C30H20OS (P-1): theory against experiment

Volume. Calculations give 10.04 Å³/atom with rVV10. Measurements give 10.65 Å³/atom (298 K, diffraction).